First-principles data

Au2Cu (P63/mmc, #194) / PET-OMat-S (machine-learned potential) / volume: 16.1 Å3/atom
In2ScAlN4 (R3m), -0.5% biaxial strain in the (0001) plane / PBEsol / volume: 11.1 Å3/atom
Ru5Cu2Al3 (P2/m, #10), at 10 GPa / PET-OMat-S (machine-learned potential) / volume: 12.7 Å3/atom
ScB7N8 (Cm, #8), +1% uniaxial strain along [010] / GFN1-xTB (tight binding) / volume: 9.1 Å3/atom
NbSiC2 (P3m1, #156) / r2SCAN / volume: 12.3 Å3/atom
chlorargyrite (AgCl) / PBEsol / volume: 20.0 Å3/atom [experiment: volume = 21.33 Å³/atom (diffraction)]
AgCu11Al4 (P-4m2, #115), at 9 GPa / PBE / volume: 12.2 Å3/atom
CdS (P63mc) / PET-MAD-S 1.6 (machine-learned potential) / volume: 25.4 Å3/atom [experiment: CdS (F-43m): volume = 24.81 Å³/atom (diffraction)]
LaCu2Si2 (I4/mmm, #139) / LDA / volume: 16.3 Å3/atom
δ-TiN, -1% uniaxial strain along [110] / PBEsol / volume: 9.2 Å3/atom [experiment: unstrained TiN (Fm-3m): volume = 9.51 Å³/atom (diffraction)]
ordered In0.5Ga0.5Se (R3m, #160), +3% uniaxial strain along [1-100] / rev-vdW-DF2 / volume: 27.6 Å3/atom
RuCu2Al6 (I4/mmm, #139), at 4.5 GPa / r2SCAN / volume: 15.5 Å3/atom